Within PBEsol, BAlN₂ [P4̄m2] is found to have a calculated electronic band gap of 2.9 eV. InAlAsSb [R3m] (uniaxial ε_[0001] = -1.5%, ε⊥ = 0) was studied in r2SCAN, where its calculated electronic band gap equals 0.5 eV. cubic perovskite YAlO₃ was studied in GW (G0W0@PBE), where its calculated electronic band gap equals 4.5 eV. inverse Heusler Mn₂CoAl [F4̄3m] was studied in PBE0 (remark: doubtful: the step to a band edge, which was taken from another method's bands, may not hold here), where its calculated electronic band gap equals 0.6 eV. PX-phase PbTiO₃ ((001)-plane biaxial strain: +2.25%) was studied in PBE+U, where its calculated electronic band gap equals 2.6 eV. Within RPBE, CoNi₂Si₆ [I4/mmm] (under +4.5% shear between [001] and [100]) is found to have a calculated electronic band gap of 0.0 eV. WMoRhCo [Pmmm] (at 7.5 GPa) was studied in r2SCAN, where its calculated electronic band gap equals 0.0 eV. Pb4Ge3Sn [R3m] was studied in PBE, where its calculated electronic band gap equals 0.0 eV. Within HSE06, CrPt₃Si₄ [R3] is found to have a calculated electronic band gap of 0.0 eV. Within HSE06, ZrSiC₂ [R3m] is found to have a calculated electronic band gap of 1.7 eV. ordered Mg₀.₂₅Zn₀.₇₅O [P3m1] ((101̄0)-plane biaxial strain: -1%) was studied in PBEsol, where its calculated electronic band gap equals 1.0 eV. In experiments on Mg0.25Zn0.75O (alloy, P63mc), the band gap is 3.83 eV (film, optical absorption). AgCuO [Cmme] (pressure: 2.5 GPa) was studied in HSE06 (remark: doubtful: the step to a band edge, which was taken from another method's bands, may not hold here), where its calculated electronic band gap equals 1.4 eV.